zinc-blende SrO (F-43m)
functional: HISS
cell volume per atom: 21.5 Å³ per atom
experimental value: SrO (Fm-3m): volume 14.99 Å³/atom (diffraction)